| compound | space group | case | method | volume per atom [A^3/atom] | measured |
|---|---|---|---|---|---|
| Fe2AlB2 | Cmmm | +2.4% uniaxial strain along [100] | r2SCAN meta-GGA | 9.2 | unstrained Fe2AlB2 (Cmmm): volume 9.28 Å³/atom (diffraction) |